Relaxed structures from a DFT study of Co on Dy's site in Dy2O3 (Ia-3)

They can include metastable forms and reference structures, such as a clean host or a free molecule. Learned potentials proposed many of the starting structures, and made any amorphous part.

A periodic cell (CoDy31O48, charge +3, atomic moments summing to 2.9 μB), relaxed in r2SCAN with forces of up to 0.25 eV/Å left:
80
Lattice="0 0 -10.5989 0 10.5989 0 10.5989 0 0" pbc="T T T"
Dy 7.977 2.276 -10.562
Dy 2.669 2.992 -10.541
O 9.364 9.397 -9.88
O 3.84 1.381 -9.577
O 6.841 3.913 -9.566
O 1.507 6.735 -9.579
O 9.758 1.339 -9.349
O 6.365 6.82 -9.259
O 1.24 9.825 -9.346
O 1.058 3.848 -9.232
O 4.172 9.114 -9.247
O 6.729 1.033 -9.112
O 3.93 4.245 -9.121
O 9.25 6.454 -9.121
Dy 5.337 2.661 -8.294
Dy 0.053 7.964 -8.342
Dy 2.998 0.064 -7.959
Dy 7.637 5.327 -7.959
Dy 8.355 10.592 -7.981
Dy 2.328 5.331 -7.948
Dy 0.066 2.649 -7.64
Dy 5.287 7.957 -7.633
O 1.392 1.039 -6.776
O 9.26 4.245 -6.835
O 3.935 6.358 -6.796
O 9.578 9.115 -6.755
O 6.698 9.565 -6.837
O 4.251 1.498 -6.695
O 6.369 3.817 -6.694
O 1.052 6.833 -6.704
O 9.119 1.364 -6.439
O 1.513 3.923 -6.368
O 6.799 6.685 -6.367
O 3.79 9.25 -6.366
Dy 7.948 8.292 -5.355
Dy 0.018 0.006 -5.315
Dy 5.309 0.006 -5.318
Dy 2.671 2.317 -5.284
Dy 7.962 2.982 -5.336
Dy 0.017 5.294 -5.321
Dy 5.312 5.3 -5.312
Dy 2.667 7.622 -5.291
O 6.829 1.355 -4.261
O 3.831 3.918 -4.253
O 9.117 6.686 -4.263
O 1.503 9.235 -4.173
O 1.048 1.494 -3.87
O 9.577 3.772 -3.921
O 4.257 6.785 -3.928
O 6.369 9.106 -3.928
O 3.923 1.04 -3.782
O 6.696 4.245 -3.825
O 1.366 6.349 -3.796
O 9.229 9.569 -3.842
Dy 5.339 2.65 -2.99
Dy 10.552 7.935 -3.015
Dy 2.288 0.025 -2.655
Dy 2.99 5.272 -2.664
Dy 8.3 5.266 -2.677
Dy 7.603 10.535 -2.671
Dy 10.579 2.64 -2.279
Dy 5.279 7.937 -2.324
O 1.375 4.147 -1.506
O 6.7 6.355 -1.504
O 3.882 9.564 -1.508
O 6.462 1.486 -1.379
O 4.257 3.778 -1.363
O 9.574 6.767 -1.397
O 9.402 0.727 -1.279
O 0.811 9.29 -1.25
O 3.79 6.684 -1.055
O 9.118 3.864 -1.049
O 6.779 9.214 -1.045
O 1.276 1.195 -0.778
Dy 7.95 7.6 -0.078
Co 0.026 10.558 -0.055
Dy 5.312 0.004 -0.011
Dy 0.015 5.3 -0.009
Dy 5.312 5.296 -0.009
Dy 2.654 8.327 -0.045

A periodic cell (CoDy31O48, atomic moments summing to 3.9 μB), relaxed in r2SCAN with forces of up to 0.14 eV/Å left:
80
Lattice="0 0 -10.5989 0 10.5989 0 10.5989 0 0" pbc="T T T"
Dy 7.984 2.235 -10.593
Dy 2.635 2.966 -10.56
Dy 5.299 5.288 -10.591
Dy 10.596 5.29 -10.593
Dy 5.298 10.581 -10.586
Co 0.067 0.092 -10.469
O 6.808 3.904 -9.552
O 9.134 9.227 -9.578
O 3.828 1.367 -9.541
O 1.487 6.698 -9.546
O 9.728 1.347 -9.312
O 1.038 3.812 -9.207
O 6.345 6.796 -9.225
O 4.208 9.1 -9.215
O 1.289 9.703 -9.218
O 6.714 1.029 -9.095
O 3.918 4.239 -9.087
O 9.232 6.351 -9.095
Dy 5.318 2.64 -8.285
Dy 10.594 7.982 -8.338
Dy 2.98 0.017 -7.951
Dy 8.323 10.543 -7.971
Dy 2.298 5.311 -7.934
Dy 7.609 5.293 -7.948
Dy 0.03 2.631 -7.6
Dy 5.283 7.939 -7.604
O 1.377 1.031 -6.764
O 9.233 4.233 -6.801
O 3.918 6.336 -6.778
O 6.675 9.54 -6.802
O 4.249 1.484 -6.664
O 6.348 3.793 -6.664
O 1.034 6.799 -6.668
O 9.566 9.086 -6.67
O 9.111 1.36 -6.387
O 1.491 3.904 -6.339
O 6.785 6.66 -6.343
O 3.783 9.223 -6.344
Dy 2.651 2.287 -5.263
Dy 7.954 2.97 -5.299
Dy 5.297 5.287 -5.286
Dy 10.59 5.287 -5.286
Dy 2.635 7.603 -5.279
Dy 7.945 8.273 -5.294
Dy 5.293 10.581 -5.28
Dy 10.591 10.585 -5.284
O 6.806 1.347 -4.239
O 3.803 3.91 -4.237
O 9.09 6.65 -4.243
O 1.486 9.223 -4.221
O 1.035 1.48 -3.88
O 9.552 3.769 -3.905
O 4.241 6.776 -3.914
O 6.342 9.081 -3.918
O 3.914 1.026 -3.774
O 6.671 4.229 -3.799
O 1.357 6.336 -3.779
O 9.218 9.54 -3.811
Dy 5.302 2.627 -2.975
Dy 10.58 7.958 -2.952
Dy 2.979 5.277 -2.631
Dy 8.287 5.273 -2.638
Dy 2.24 10.589 -2.584
Dy 7.63 10.569 -2.615
Dy 5.284 7.936 -2.296
Dy 10.569 2.593 -2.249
O 1.371 4.198 -1.473
O 6.661 6.329 -1.495
O 3.908 9.559 -1.482
O 9.251 0.973 -1.427
O 6.366 1.482 -1.353
O 4.244 3.776 -1.351
O 9.547 6.759 -1.366
O 0.985 9.137 -1.338
O 9.1 3.894 -1.015
O 3.78 6.668 -1.031
O 6.772 9.208 -1.036
O 1.386 1.288 -0.878
Dy 7.966 7.617 -0.002
Dy 2.602 8.322 -0.024

A periodic cell (CoDy31O48, charge -1, atomic moments summing to 2.9 μB), relaxed in r2SCAN with forces of up to 0.17 eV/Å left:
80
Lattice="0 0 -10.5989 0 10.5989 0 10.5989 0 0" pbc="T T T"
Co 0.04 0.015 -10.529
O 3.819 1.388 -9.565
O 6.803 3.929 -9.577
O 1.497 6.691 -9.576
O 9.165 9.264 -9.638
O 9.604 1.472 -9.27
O 6.351 6.815 -9.252
O 1.046 3.828 -9.233
O 4.255 9.121 -9.24
O 6.691 1.042 -9.126
O 3.929 4.263 -9.113
O 9.228 6.368 -9.126
O 1.373 9.599 -9.139
Dy 0.013 8.01 -8.355
Dy 5.316 2.657 -8.318
Dy 2.975 0.01 -7.983
Dy 2.302 5.315 -7.967
Dy 7.611 5.311 -7.983
Dy 8.349 10.596 -8.024
Dy 0 2.637 -7.646
Dy 5.298 7.968 -7.63
O 1.375 1.057 -6.797
O 9.228 4.258 -6.824
O 3.925 6.358 -6.81
O 6.679 9.567 -6.829
O 4.255 1.514 -6.686
O 6.349 3.815 -6.69
O 1.04 6.812 -6.695
O 9.562 9.112 -6.704
O 9.106 1.378 -6.374
O 1.496 3.936 -6.359
O 6.791 6.676 -6.369
O 3.795 9.237 -6.363
Dy 5.292 0.007 -5.317
Dy 10.595 0.009 -5.314
Dy 2.645 2.307 -5.303
Dy 7.955 2.993 -5.319
Dy 5.297 5.306 -5.317
Dy 10.593 5.307 -5.317
Dy 2.636 7.621 -5.314
Dy 7.946 8.303 -5.332
O 6.789 1.377 -4.277
O 3.799 3.935 -4.267
O 9.089 6.675 -4.277
O 1.48 9.236 -4.266
O 6.332 9.095 -3.959
O 1.033 1.5 -3.927
O 9.553 3.803 -3.94
O 4.245 6.8 -3.944
O 3.909 1.046 -3.807
O 6.667 4.257 -3.824
O 1.363 6.353 -3.815
O 9.214 9.556 -3.84
Dy 5.293 2.645 -3.004
Dy 10.592 7.976 -2.99
Dy 7.615 0.011 -2.655
Dy 2.983 5.306 -2.654
Dy 8.291 5.296 -2.666
Dy 2.24 0.011 -2.6
Dy 10.578 2.609 -2.279
Dy 5.285 7.959 -2.321
O 9.175 1.084 -1.556
O 1.373 4.255 -1.501
O 6.668 6.353 -1.522
O 3.916 9.576 -1.512
O 6.323 1.495 -1.389
O 4.242 3.802 -1.386
O 9.545 6.786 -1.398
O 1.037 9.094 -1.392
O 3.797 6.685 -1.057
O 6.778 9.229 -1.068
O 1.428 1.343 -0.979
O 9.103 3.94 -1.044
Dy 5.298 0.008 -0.019
Dy 7.999 2.265 -0.027
Dy 2.619 2.978 -0.009
Dy 0 5.311 -0.019
Dy 5.301 5.305 -0.019
Dy 7.978 7.643 -0.03
Dy 2.606 8.341 -0.024

A periodic cell (CoDy31O48, charge -4, atomic moments summing to 1.8 μB), relaxed in r2SCAN with forces of up to 0.11 eV/Å left:
80
Lattice="0 0 -10.5989 0 10.5989 0 10.5989 0 0" pbc="T T T"
Dy 5.272 5.264 -10.588
Dy 7.933 7.592 -10.579
Dy 2.583 2.935 -10.504
Co 1.182 0.315 -10.226
O 3.977 1.432 -9.595
O 6.775 3.904 -9.565
O 1.496 6.684 -9.563
O 8.882 9.073 -9.347
O 1.02 3.912 -9.21
O 6.303 6.763 -9.226
O 4.27 9.127 -9.226
O 6.659 0.997 -9.111
O 9.334 1.673 -9.108
O 3.917 4.244 -9.059
O 9.221 6.284 -9.128
O 1.354 9.468 -9.023
Dy 5.343 2.639 -8.297
Dy 10.528 7.98 -8.309
Dy 8.302 0.009 -7.977
Dy 2.951 0.101 -8.045
Dy 2.306 5.325 -7.951
Dy 7.623 5.257 -7.972
Dy 0.064 2.556 -7.691
Dy 5.303 7.976 -7.625
O 9.255 4.225 -6.816
O 3.952 6.368 -6.785
O 6.656 9.562 -6.776
O 1.394 1.002 -6.687
O 4.236 1.536 -6.685
O 1.04 6.783 -6.692
O 6.384 3.813 -6.645
O 9.566 9.078 -6.608
O 1.544 3.92 -6.357
O 6.822 6.675 -6.443
O 3.784 9.233 -6.363
O 9.138 1.361 -6.29
Dy 5.266 0.006 -5.328
Dy 2.638 2.301 -5.277
Dy 7.982 2.966 -5.297
Dy 0.018 5.266 -5.334
Dy 2.634 7.612 -5.33
Dy 10.574 10.579 -5.275
Dy 5.392 5.381 -5.216
Dy 7.883 8.243 -5.239
O 6.762 1.371 -4.299
O 9.188 6.649 -4.339
O 1.479 9.212 -4.298
O 3.817 3.942 -4.233
O 6.266 9.182 -3.951
O 1.036 1.491 -3.909
O 9.566 3.819 -3.939
O 4.165 6.806 -3.923
O 3.899 1.033 -3.816
O 6.684 4.158 -3.78
O 1.373 6.297 -3.828
O 9.193 9.511 -3.776
Dy 5.27 2.623 -2.987
Dy 0.014 7.928 -3.01
Dy 7.591 0.015 -2.665
Dy 8.243 5.365 -2.718
Dy 2.975 5.29 -2.627
Dy 2.295 10.527 -2.616
Dy 5.373 7.871 -2.366
Dy 10.574 2.637 -2.303
O 9.072 1.248 -1.714
O 4.002 9.534 -1.554
O 1.374 4.265 -1.469
O 1.229 8.886 -1.514
O 6.277 1.456 -1.393
O 4.232 3.774 -1.359
O 6.658 6.255 -1.409
O 9.52 6.819 -1.407
O 1.546 1.394 -1.13
O 6.827 9.183 -1.087
O 9.089 3.989 -1.037
O 3.821 6.649 -1.042
Dy 7.988 2.285 -0.048
Dy 10.589 5.323 -0.031
Dy 2.644 8.299 -0.014
Dy 5.321 10.567 -0.025

A periodic cell (CoDy31O48, charge -4), relaxed in r2SCAN with forces of up to 0.18 eV/Å left:
80
Lattice="0 0 -10.5989 0 10.5989 0 10.5989 0 0" pbc="T T T"
Dy 7.928 7.595 -10.585
Dy 2.614 8.367 -10.572
Dy 2.567 2.885 -10.491
Co 1.383 0.256 -10.276
O 4.042 1.504 -9.576
O 6.79 3.916 -9.578
O 1.485 6.681 -9.545
O 8.85 9.051 -9.333
O 1.026 3.896 -9.2
O 6.315 6.752 -9.221
O 4.319 9.115 -9.21
O 6.669 0.995 -9.136
O 9.319 1.708 -9.097
O 3.933 4.275 -9.054
O 9.208 6.268 -9.132
O 1.323 9.448 -8.975
Dy 5.364 2.64 -8.298
Dy 10.53 7.984 -8.312
Dy 2.927 0.125 -8.133
Dy 8.314 0.029 -8.004
Dy 2.294 5.321 -7.955
Dy 7.62 5.264 -7.97
Dy 0.058 2.563 -7.683
Dy 5.308 7.983 -7.608
O 9.244 4.238 -6.798
O 3.938 6.348 -6.796
O 6.672 9.578 -6.78
O 1.397 1.022 -6.709
O 4.266 1.53 -6.671
O 1.028 6.791 -6.671
O 6.385 3.809 -6.644
O 9.572 9.099 -6.614
O 6.805 6.662 -6.356
O 9.139 1.372 -6.279
O 1.526 3.93 -6.333
O 3.802 9.209 -6.348
Dy 2.638 2.279 -5.284
Dy 7.984 2.974 -5.285
Dy 0.003 5.277 -5.325
Dy 5.299 5.29 -5.306
Dy 2.639 7.616 -5.321
Dy 7.952 8.3 -5.315
Dy 0.007 10.594 -5.275
Dy 5.248 10.583 -5.32
O 6.753 1.367 -4.292
O 3.798 3.931 -4.254
O 9.074 6.638 -4.289
O 1.482 9.207 -4.292
O 6.318 9.067 -3.972
O 1.037 1.491 -3.917
O 9.563 3.82 -3.932
O 4.248 6.777 -3.946
O 3.901 1.027 -3.798
O 6.664 4.244 -3.797
O 1.371 6.308 -3.828
O 9.203 9.524 -3.795
Dy 5.266 2.628 -2.994
Dy 0.005 7.934 -3.006
Dy 7.585 0.002 -2.664
Dy 2.982 5.294 -2.613
Dy 8.294 5.289 -2.644
Dy 2.276 10.537 -2.533
Dy 10.586 2.615 -2.292
Dy 5.312 7.911 -2.328
O 9.038 1.258 -1.741
O 4.024 9.503 -1.607
O 1.375 4.285 -1.476
O 6.653 6.282 -1.503
O 1.211 8.851 -1.521
O 6.259 1.457 -1.409
O 4.237 3.78 -1.373
O 9.521 6.801 -1.398
O 1.482 1.442 -1.138
O 6.811 9.189 -1.085
O 9.104 3.977 -1.029
O 3.819 6.658 -1.042
Dy 7.979 2.272 -0.052
Dy 0.014 5.328 -0.017
Dy 5.261 5.265 0
Dy 5.263 10.588 -0.033

A periodic cell (CoDy31O48, charge -1, atomic moments summing to 3 μB), relaxed in r2SCAN with forces of up to 0.11 eV/Å left:
80
Lattice="0 0 -10.5989 0 10.5989 0 10.5989 0 0" pbc="T T T"
Co 0.023 0.032 -10.596
Dy 8.013 2.251 -10.592
Dy 2.638 2.967 -10.591
O 6.816 3.917 -9.559
O 1.503 6.683 -9.566
O 9.122 9.226 -9.584
O 3.832 1.375 -9.549
O 9.609 1.471 -9.237
O 1.059 3.818 -9.22
O 6.357 6.799 -9.233
O 4.258 9.11 -9.226
O 6.696 1.032 -9.106
O 3.941 4.254 -9.095
O 9.237 6.343 -9.114
O 1.373 9.597 -9.131
Dy 5.322 2.645 -8.298
Dy 0.015 8.005 -8.349
Dy 2.981 0.004 -7.97
Dy 2.311 5.31 -7.951
Dy 7.623 5.296 -7.962
Dy 8.353 10.586 -8.004
Dy 0.017 2.626 -7.626
Dy 5.307 7.956 -7.615
O 1.388 1.046 -6.776
O 9.241 4.246 -6.804
O 3.937 6.346 -6.795
O 6.687 9.554 -6.807
O 4.267 1.503 -6.667
O 6.36 3.802 -6.671
O 1.049 6.803 -6.68
O 9.577 9.102 -6.682
O 9.124 1.37 -6.35
O 6.803 6.668 -6.352
O 3.804 9.228 -6.351
O 1.515 3.929 -6.341
Dy 2.658 2.297 -5.285
Dy 7.969 2.981 -5.301
Dy 0.009 5.296 -5.301
Dy 5.308 5.296 -5.3
Dy 2.647 7.61 -5.3
Dy 7.96 8.294 -5.313
Dy 0.008 10.595 -5.299
Dy 5.307 10.595 -5.3
O 6.813 1.362 -4.25
O 9.101 6.661 -4.261
O 1.496 9.223 -4.252
O 3.815 3.924 -4.248
O 1.044 1.49 -3.91
O 9.567 3.787 -3.92
O 4.257 6.79 -3.929
O 6.35 9.09 -3.933
O 3.93 1.037 -3.791
O 6.68 4.244 -3.806
O 1.376 6.344 -3.797
O 9.229 9.545 -3.82
Dy 5.31 2.634 -2.986
Dy 0.003 7.965 -2.973
Dy 2.261 0.001 -2.593
Dy 2.994 5.295 -2.639
Dy 8.305 5.284 -2.649
Dy 7.638 10.587 -2.63
Dy -0.001 2.593 -2.255
Dy 5.296 7.947 -2.303
O 9.246 1.003 -1.474
O 1.383 4.24 -1.487
O 6.674 6.336 -1.508
O 3.925 9.564 -1.494
O 6.361 1.482 -1.372
O 4.258 3.789 -1.367
O 9.559 6.774 -1.38
O 1.023 9.112 -1.374
O 6.787 9.216 -1.051
O 1.476 1.35 -0.988
O 9.114 3.912 -1.034
O 3.801 6.674 -1.043
Dy 0.009 5.297 -0.001
Dy 5.308 5.295 -0.002
Dy 7.979 7.625 -0.006
Dy 2.603 8.341 -0.009
Dy 5.311 10.595 0

A periodic cell (CoDy31O48, charge -2, atomic moments summing to 2 μB), relaxed in r2SCAN with forces of up to 0.13 eV/Å left:
80
Lattice="0 0 -10.5989 0 10.5989 0 10.5989 0 0" pbc="T T T"
Dy 2.636 2.993 -10.571
Dy 7.947 7.609 -10.59
Co 1.037 0.229 -10.286
O 3.861 1.402 -9.559
O 6.78 3.91 -9.574
O 1.489 6.675 -9.552
O 8.902 9.086 -9.37
O 1.054 3.839 -9.212
O 6.324 6.765 -9.233
O 4.261 9.108 -9.216
O 6.646 1.016 -9.116
O 9.382 1.669 -9.113
O 3.928 4.261 -9.101
O 9.222 6.278 -9.116
O 1.35 9.505 -9.015
Dy 5.319 2.635 -8.312
Dy 10.528 7.973 -8.318
Dy 2.998 0.026 -7.97
Dy 8.315 0.025 -7.997
Dy 2.297 5.309 -7.951
Dy 7.609 5.266 -7.969
Dy 10.596 2.63 -7.628
Dy 5.321 7.959 -7.615
O 1.388 1.042 -6.774
O 9.225 4.252 -6.783
O 3.937 6.345 -6.804
O 6.673 9.563 -6.789
O 4.257 1.495 -6.675
O 6.352 3.789 -6.668
O 1.034 6.792 -6.683
O 9.579 9.104 -6.633
O 6.802 6.659 -6.36
O 3.806 9.219 -6.357
O 9.129 1.379 -6.285
O 1.515 3.941 -6.328
Dy 10.592 -0.001 -5.291
Dy 2.643 2.294 -5.296
Dy 7.966 2.982 -5.283
Dy 5.306 5.292 -5.305
Dy 10.595 5.297 -5.31
Dy 2.639 7.602 -5.32
Dy 7.958 8.294 -5.313
Dy 5.298 10.585 -5.306
O 6.769 1.368 -4.275
O 3.804 3.924 -4.257
O 9.084 6.651 -4.273
O 1.495 9.219 -4.306
O 6.329 9.074 -3.956
O 1.059 1.485 -3.916
O 9.568 3.811 -3.924
O 4.249 6.786 -3.94
O 3.916 1.025 -3.812
O 6.668 4.244 -3.801
O 1.374 6.325 -3.823
O 9.218 9.532 -3.801
Dy 5.286 2.626 -2.995
Dy 0.007 7.945 -2.989
Dy 7.611 0.007 -2.65
Dy 2.989 5.3 -2.648
Dy 8.296 5.294 -2.649
Dy 2.293 10.537 -2.636
Dy 10.586 2.618 -2.299
Dy 5.305 7.944 -2.319
O 9.086 1.228 -1.694
O 1.392 4.265 -1.48
O 6.653 6.316 -1.521
O 1.226 8.912 -1.498
O 3.973 9.551 -1.517
O 6.272 1.466 -1.387
O 4.243 3.796 -1.379
O 9.541 6.798 -1.384
O 1.538 1.383 -1.082
O 6.8 9.203 -1.068
O 9.109 3.969 -1.03
O 3.814 6.659 -1.044
Dy 7.995 2.274 -0.038
Dy 0.001 5.305 -0.009
Dy 5.306 5.279 -0.014
Dy 2.642 8.271 -0.011
Dy 5.311 10.585 -0.009

A periodic cell (CoDy63O96, atomic moments summing to 3.9 μB), relaxed in r2SCAN:
160
Lattice="-10.5989 -10.5989 0 -10.5989 0 -10.5989 0 -10.5989 -10.5989" pbc="T T T"
O -12.026 -11.946 -20.238
O -14.846 -14.389 -19.83
O -17.275 -16.94 -19.698
Dy -12.854 -10.644 -18.6
Dy -13.587 -15.889 -18.549
Dy -15.9 -13.249 -18.205
Dy -10.567 -7.975 -18.24
O -17.278 -14.846 -17.381
O -14.513 -11.643 -17.412
O -9.222 -9.548 -17.379
O -16.946 -19.699 -17.27
O -14.851 -17.389 -17.267
O -11.64 -12.104 -17.289
O -19.71 -17.283 -16.954
O -12.09 -9.23 -17.013
O -14.407 -14.524 -16.943
Dy -13.246 -18.207 -15.894
Dy -15.901 -15.898 -15.894
Dy -18.556 -13.58 -15.874
Dy -13.252 -12.905 -15.905
Dy -10.603 -10.599 -15.907
Dy -7.946 -8.29 -15.892
O -12.1 -14.528 -14.854
O -9.109 -11.968 -14.858
O -14.395 -9.23 -14.859
O -14.391 -19.832 -14.842
O -17.395 -17.27 -14.845
O -11.645 -17.402 -14.515
O -16.952 -14.404 -14.518
O -14.862 -12.1 -14.526
O -9.559 -9.108 -14.526
O -11.644 -6.802 -14.537
O -14.526 -16.946 -14.401
O -9.228 -14.852 -14.402
O -19.841 -14.838 -14.378
O -11.977 -11.64 -14.412
O -6.668 -9.552 -14.397
Dy -15.888 -18.55 -13.583
Dy -10.603 -13.248 -13.597
Dy -12.907 -5.305 -13.254
Dy -18.213 -15.895 -13.238
Dy -12.906 -15.908 -13.246
Dy -13.598 -10.604 -13.248
Dy -8.293 -10.601 -13.249
Dy -2.966 -10.615 -13.232
Dy -10.613 -18.585 -12.859
Dy -5.299 -13.254 -12.911
Dy -15.924 -13.245 -12.897
Dy -10.6 -7.953 -12.906
O -9.228 -16.961 -12.092
O -14.535 -14.85 -12.102
O -17.324 -11.638 -12.089
O -6.668 -11.641 -12.093
O -11.974 -9.559 -12.095
O -9.229 -6.351 -12.09
O -11.928 -20.236 -12.036
O -11.648 -14.406 -11.976
O -9.556 -12.097 -11.973
O -14.857 -9.107 -11.971
O -4.215 -9.099 -11.964
O -6.344 -6.795 -11.968
O -11.638 -3.82 -11.973
O -20.34 -11.928 -11.854
O -12.095 -17.293 -11.632
O -17.419 -14.51 -11.632
O -6.798 -14.528 -11.645
O -14.423 -11.973 -11.642
O -3.814 -11.978 -11.649
O -9.1 -9.227 -11.641
O -12.096 -6.676 -11.646
Dy -7.971 -18.225 -10.585
Dy -10.596 -15.893 -10.603
Dy -13.253 -13.592 -10.603
Dy -7.947 -12.903 -10.599
Dy -18.606 -12.844 -10.6
Dy -15.91 -10.596 -10.597
Dy -10.599 -10.599 -10.599
Dy -5.287 -10.602 -10.6
Dy -2.592 -8.353 -10.599
Dy -13.25 -8.295 -10.599
Dy -7.944 -7.606 -10.595
Dy -10.601 -5.304 -10.595
Dy -5.299 -5.299 -10.599
Dy -13.227 -2.973 -10.613
O -9.102 -14.521 -9.551
O -12.097 -11.971 -9.557
O -6.775 -9.225 -9.555
O -14.4 -6.67 -9.553
O -3.779 -6.688 -9.566
O -9.103 -3.905 -9.566
O -17.383 -9.22 -9.549
O -0.857 -9.27 -9.344
O -9.56 -17.378 -9.225
O -14.854 -14.403 -9.229
O -16.982 -12.098 -9.233
O -6.341 -12.09 -9.226
O -11.641 -9.1 -9.225
O -9.55 -6.791 -9.222
O -9.27 -0.961 -9.162
O -11.969 -14.847 -9.108
O -9.223 -11.639 -9.102
O -14.529 -9.556 -9.105
O -3.874 -9.559 -9.109
O -6.662 -6.347 -9.096
O -11.97 -4.237 -9.106
Dy -10.597 -13.245 -8.291
Dy -5.274 -7.952 -8.301
Dy -15.899 -7.943 -8.287
Dy -10.585 -2.612 -8.339
Dy -18.232 -10.582 -7.966
Dy -8.292 -5.289 -7.952
Dy -2.985 -5.303 -7.959
Dy -8.291 -15.892 -7.944
Dy -12.905 -10.597 -7.949
Dy -7.599 -10.594 -7.949
Dy -10.595 -7.95 -7.601
Dy -5.31 -2.648 -7.615
O -14.529 -11.645 -6.801
O -9.221 -9.557 -6.786
O -1.357 -6.36 -6.82
O -11.969 -6.345 -6.796
O -6.671 -4.252 -6.797
O -9.553 -14.396 -6.661
O -11.639 -12.09 -6.672
O -6.336 -9.097 -6.672
O -4.246 -6.794 -6.679
O -9.552 -3.795 -6.683
O -3.802 -3.928 -6.353
O -6.806 -1.365 -6.356
O -6.802 -11.967 -6.338
O -12.089 -9.229 -6.34
O -9.097 -6.669 -6.344
Dy -13.252 -12.907 -5.306
Dy -10.595 -10.599 -5.29
Dy -5.299 -10.598 -5.299
Dy -7.946 -8.292 -5.292
Dy -2.642 -7.618 -5.323
Dy -10.598 -5.299 -5.3
Dy -5.296 -5.3 -5.303
Dy 0 -5.299 -5.299
Dy -7.951 -2.99 -5.304
Dy -5.299 0.001 -5.3
O -6.79 -6.673 -4.255
O -9.108 -11.968 -4.185
O -1.489 -3.914 -4.244
O -9.557 -9.094 -3.909
O -6.346 -3.809 -3.93
O -4.252 -1.498 -3.928
O -11.976 -11.65 -3.819
O -6.685 -9.555 -3.785
O -3.92 -6.351 -3.816
Dy -10.63 -13.223 -2.958
Dy -5.297 -7.949 -2.993
Dy -8.344 -10.554 -2.598
Dy -7.61 -5.308 -2.648
O -3.922 -4.258 -1.5
O -6.352 -6.808 -1.367
O -9.172 -9.252 -0.96
Dy -5.299 -5.299 0
Co 0 0.001 0
